- tetragonal lutetium disilicide (LuSi2) (I4_1/amd): r²SCAN mean atomic volume 18.2 Å³/atom; vs observed: LuSi2 (P6/mmm): volume = 16.31 Å³/atom (diffraction)
- tetragonal Ba2Sc2Si2O (I4/mmm): GGA-PBEsol computed band gap Eg 0.00 eV
- cubic AcSCl (F-43m), -0.5% (111) biaxial strain: GGA-PBEsol computed band gap Eg 3.60 eV
- monoclinic Hf2PtS4Se2 (C2/m): r2SCAN+D3(BJ) average nearest-neighbor distance at the 6-coordinate Hf site 2.560 Å
- Li2LaYSe4 (P2/m): MGGAC computed band gap Eg 2.41 eV
- Nb5V3Au4 (P1): HISS computed band gap Eg 0.00 eV
- trigonal ordered In0.5Ga0.5P0.5As0.5 (P3m1): r2SCANh computed minimum vertical band gap 0.940 eV
- wurtzite cadmium(II) selenide (P6_3mc): B3LYP computed band gap Eg 1.79 eV; vs observed: band gap = 1.74 eV (α, 298 K)
- Sc2HfCu (P4/mmm): GGA-PBEsol E_form -0.11 eV atom⁻¹
- tetragonal In2AlN3 (I-4m2), -0.75% (001) biaxial strain: GGA-PBEsol computed minimum vertical band gap 0.461 eV
- KNaTeBr4Cl2 (C2): HSE12 min. optical phonon freq. at Γ (imag. as negative) 21.01 cm⁻¹
- monoclinic BaLaTe2 (C2/m): GGA-PBEsol average DOS within approximately ±0.4 eV of the Fermi level 0.527 states/eV per atom